(NH3OH)3PO4 in R3c, no. 161 by r²SCAN+rVV10 -> V/N 7.7 Å3/atom
ScMgIr in P-62m, no. 189 by r²SCAN -> V/N 18.2 Å3/atom
HfCoNiIn in F-43m, no. 216 by r²SCAN -> V/N 15.3 Å3/atom
YScAu in P-62m by r²SCAN -> V/N 23.9 Å3/atom
CrMnPt14 in P4/mmm, no. 123 by r²SCAN -> V/N 15.1 Å3/atom
Na3Pb2US6 in C2/m, no. 12 by r²SCAN -> V/N 24.4 Å3/atom
Rb2TiW3O12 in C2, no. 5 by r²SCAN -> V/N 15.1 Å3/atom
Tl2BiP2S7 in C2/c, no. 15 by r²SCAN+rVV10 -> V/N 25.4 Å3/atom; vs experiment: volume = 25.30 Å³/atom (175 K, diffraction)
Fr6Be8O11 in P-1, no. 2 by r²SCAN -> V/N 17.3 Å3/atom
Ca2NiCu2 in Immm by r²SCAN -> V/N 19.1 Å3/atom
AgZr4S8 in R-3m, no. 166 by r²SCAN -> V/N 23.3 Å3/atom
ZrTa3Fe8 in R3m, no. 160 by r²SCAN -> V/N 13.8 Å3/atom
ScTaGe in P4/nmm by r²SCAN -> V/N 18.9 Å3/atom
GdNi2GeSi in I4mm by r²SCAN -> V/N 15.5 Å3/atom
LaSc2Pt4Al in R-3m, no. 166 by r²SCAN -> V/N 19.3 Å3/atom
HfIrGa5 in P4/mmm, no. 123 by r²SCAN -> V/N 16.9 Å3/atom